DFT results

| crystal | symmetry | system | experimental value | theory | remark | result |
|---|---|---|---|---|---|---|
| NiSiP2 | P3m1 | (11-20) facet, 3.4 Å thick film | - | HSE03 | - | calculated E_gap 0.0 eV |
| Mn2RhSe4 | P1 | neutral vacancy on the selenium sublattice (next to 4 Mn and 1 Rh), calculated in a cell of 35 atoms | - | DFT-HSE06 | - | total magnetization of the cell 2.998 μ_B; highest spin moment of any atom 4.497 μ_B |
| MgCu9In2 | C2/m | neutral interstitial carbon, pure-element reservoirs, 36-atom supercell | - | r2SCAN-L | doubtful: it includes the strain energy of another functional's geometry | formation energy E_f 2.3 eV |
| Cd2STe | Pm | indium-for-cadmium substitution (site 4 of 6), 1 out of 12 | - | AM05 | - | calculated HOMO-LUMO gap 0.000 eV |
| Pd2Cu | I4/mmm | - | - | DFT-PBEsol | - | near-Fermi-level density of states (DOS, window half-width ≈ 0.2 eV) 1.268 states/eV per atom; Fermi-surface average of v_F 3.050 10⁵ m/s |
| Heusler VNi2Al | - | copper-for-nickel substitution, 1 out of 16 | - | DFT (LDA) | - | near-Fermi-level density of states (DOS, window half-width ≈ 0.4 eV) 1.046 states/eV per atom |
| ZrGe | Cmcm | (010) facet, 15.1 Å thick film | - | DFT-PBEsol | - | γ_surf 1.6 J m-2 |
| TaCu5 | P4/mmm | (110) facet, 5.7 Å thick film | - | r2SCAN+D3(BJ)-ATM+SOC | doubtful | near-Fermi-level density of states (DOS, window half-width ≈ 0.2 eV) 0.495 states/eV per atom |
| BiSb2Te4 | R-3m | 2D sheet, 1 monolayer | - | BEEF-vdW | doubtful: differences from other cells or methods may come from unequal k-meshes, smearings or other settings | energy of cleavage 0.2 J m-2 |
| MnFe2Ga | Immm | (010) surface, 8.0 Å film | - | DFT-HSE06 | - | calculated E_gap 0.0 eV |
| ScBiSb2S6 | Cm | - | - | HSE06+D3(BJ) | - | electron effective mass 0.52 m0 |
| GeSc2Te4 | I-4m2 | - | - | B1WC | - | calculated E_gap 1.0 eV |
| L12 AuCu3 | Pm-3m | As substituting for Cu, 1 in 24 | - | HSE03 | - | near-Fermi-level density of states (DOS, window half-width ≈ 0.4 eV) 0.261 states/eV per atom |
| ZrOTe | P4/nmm | - | - | rev-vdW-DF2 | - | calculated E_gap 0.6 eV |
| Ta4MoC4 | I4/m | - | - | BEEF-vdW | doubtful: it includes the strain energy of another functional's geometry | formation energy per atom -0.6 eV atom⁻¹ |
| Cs2SnCl6 | P-3m1 | neutral native cesium interstitial, calculated in a cell of 27 atoms | undoped Cs2SnCl6 (Fm-3m): optical gap 4.66 eV (diffuse reflectance) | DFT-r2SCAN | doubtful | calculated maximum bandgap in the neighbourhood of the Fermi energy 2.596 eV |
| Sc2Se3 | Fddd | (010) facet, 8.0 Å thick film | - | DFT-HSE06 | - | conduction band minimum below the vacuum level 4.0 eV |
| Cd2ZnSeSTe | Cm | - | - | MACE-MPA-0 (machine-learned potential) | - | average volume per atom 29 A^3/atom |
| Cu8Si | I4/mmm | (100) surface, 15.0 Å film | - | PET-OMat-S (machine-learned potential) | - | γ_surf 1.6 J m-2 |
| HfTaGe | I4/mmm | (001) surface, 14.6 Å film | - | HISS | - | near-Fermi-level density of states (DOS, window half-width ≈ 0.2 eV) 0.307 states/eV per atom |
| clinopyroxene MgGeO3 | - | - | MgGeO3 (Pbca): optical gap 5.68 eV (polycrystal, 295 K, diffuse reflectance) | HSE03 | - | calculated maximum bandgap in the neighbourhood of the Fermi energy 4.264 eV; calculated HOMO-LUMO gap 4.264 eV |
| Hf4CuZn3 | P4/mmm | - | - | rev-vdW-DF2 | - | near-Fermi-level density of states (DOS, window half-width ≈ 0.4 eV) 0.733 states/eV per atom |
| LuSeO3Cl | Pnma | (010) facet, 3.4 Å thick film | - | DFT-HSE06 | - | conduction band minimum below the vacuum level 1.9 eV |
| Ba3Zn2P4 | C2/m | - | - | vdW-DF2 | - | calculated HOMO-LUMO gap 0.000 eV |
| Ti5Al3 | Fmmm | - | - | EAM (force field) | - | compression modulus 81 GPa |
| SrRh2Ga2 | Fddd | (010) facet, 5.2 Å thick film | - | DFT-PBEsol | - | work function 3.9 eV |
| Pd3Tl2Se2 | R-3m | - | - | LAK | - | near-Fermi-level density of states (DOS, window half-width ≈ 0.4 eV) 0.512 states/eV per atom |
| RbBeF3 | P212121 | (001) surface, 6.3 Å film | - | DFT (LDA) | doubtful: it includes the strain energy of another functional's geometry | γ_surf 0.4 J m-2 |
| InTeS2 | R-3m | (11-20) facet, 5.7 Å thick film | - | DFT-r2SCAN | - | work function 4.4 eV |
| K2SrCr2O8 | R-3m | neutral vacancy on the chromium sublattice, calculated in a cell of 26 atoms | - | DFT-HSE06 | doubtful: the cell's symmetry or starting geometry may have kept it from a lower structure | calculated maximum bandgap in the neighbourhood of the Fermi energy 3.014 eV; calculated HOMO-LUMO gap 3.014 eV; total magnetization of the cell 6 μ_B; highest spin moment of any atom 1.535 μ_B |
| Sc2Co3Pt | R-3m | - | - | DFT-r2SCAN | - | near-Fermi-level density of states (DOS, window half-width ≈ 0.4 eV) 0.632 states/eV per atom; spin polarisation near the Fermi level -36.77 %; highest spin moment of any atom 1.504 μ_B |
| IrPtCuAl | F-43m | Pd substituting for Pt, 1 in 8 | - | DFT-r2SCAN | - | substitution energy 0.2 eV |